| crystal | space group | system | functional | remark | result | experimental value |
|---|---|---|---|---|---|---|
| tetragonal ordered Mo0.75W0.25S3 | P4 | - | r²SCAN+rVV10 | - | theoretical E_gap 1.29 eV | - |
| orthorhombic Ca2MgZnGa4Al2 | C222 | - | LDA | - | formation enthalpy -0.39 eV atom⁻¹ | - |
| LiNbIrGa | F-43m | - | RPA@r²SCAN | - | formation enthalpy -0.62 eV atom⁻¹ | - |
| A15 Ta3Au | Pm-3n | -1% biaxial strain in the (001) plane | PBEsol | without LO-TO splitting | highest-frequency Γ mode without LO–TO splitting 213 cm-1 | - |
| monoclinic WMo2STe3Se2 | Cm | ε_biax = +3% in the (001) plane | rVV10 | - | min. optical phonon freq. at Γ (imag. as negative) 70.97 cm-1 | - |
| monoclinic KLiSnS2 | C2/m | pressure: 3 GPa | r2SCAN | - | min. optical phonon freq. at Γ (imag. as negative) 27.54 cm-1 | - |
| tetragonal HfZrMoNi | P4mm | - | HSE06 | - | average volume per atom 17.3 Å3/atom | - |
| MoP | P-6m2 | +2.4% uniaxial strain along [1-100], other dimensions held | LDA | - | min. optical phonon freq. at Γ (imag. as negative) 397.0 cm-1 | - |
| cubic ZrRuNiMg | F-43m | - | r2SCAN | - | formation enthalpy -0.36 eV atom⁻¹ | - |
| tetragonal ordered Sn0.125Si0.875C | P-4m2 | - | r²SCAN+rVV10 | doubtful | reciprocal of the direction-averaged inverse hole effective mass 0.844 m₀ | - |
| monoclinic wolframite ScNbO4 | - | ε_biax = +2% in the (001) plane | r²SCAN0 | - | theoretical E_gap 6.19 eV | ScNbO4 (P2/c): optical gap 4.8 eV (from a fit with excitons, not a Tauc plot, at room temperature, by diffuse reflectance, on a powder) |
| trigonal Pb2ZnSSe2 | P-3m1 | constrained to the Pb2SnSSe2 lattice | PET-OMat-S (machine-learned potential) | without LO-TO splitting | highest-frequency Γ mode without LO–TO splitting 181 cm-1 | - |
| cubic Sr6AlFeO2 | Fm-3m | uniaxially strained by -1% along [111] | r2SCAN | doubtful | average volume per atom 27.5 Å3/atom | - |
| Ba2MgIn3 | Cm | - | HSE06 | doubtful: it includes the strain energy of another functional's geometry | formation enthalpy -0.49 eV atom⁻¹ | - |
| hexagonal V3GaC2 | P6_3/mmc | - | PBEsol | - | average volume per atom 10.6 Å3/atom | - |
| hexagonal Ti4AsN2S | P-6m2 | - | HSE06 | - | formation enthalpy -1.55 eV atom⁻¹ | - |
| RbKCa2Sb2 | P4mm | - | LDA | doubtful: it includes the strain energy of another functional's geometry | formation enthalpy -0.82 eV atom⁻¹ | - |
| cubic NbCoNiAl | F-43m | - | SevenNet-l3i5 (machine-learned potential) | without LO-TO splitting | highest-frequency Γ mode without LO–TO splitting 240 cm-1 | - |
| tetragonal BeZn3O4 | I-42m | pressure: 5 GPa | PBEsol | - | average volume per atom 10.0 Å3/atom | - |
| B3 MgO | - | - | r2SCAN | - | mean κ_lat (T = 300 K) 123.5 W/m·K; average lattice thermal conductivity of the isotopically pure crystal at 300 K 139.4 W/m·K | MgO (Fm-3m): thermal conductivity 42 W/(m K) (298 K) |
| orthorhombic Ta7Mo | Cmmm | - | WC | - | density of states N(E) averaged over approximately EF ± 0.2 eV 1.193 states/eV per atom | - |
| hexagonal KCdSb | P6_3/mmc | - | HSE06 | - | min. optical phonon freq. at Γ (imag. as negative) 32.23 cm-1 | - |
| monoclinic SrBi2O4 | C2/m | ε_biax = -0.75% in the (100) plane | rVV10 | - | min. optical phonon freq. at Γ (imag. as negative) 37.27 cm-1 | - |
| Z-phase TaCrN | P4/nmm | +1.5% biaxial strain in the (001) plane | PBEsol | - | theoretical E_gap 0.00 eV | - |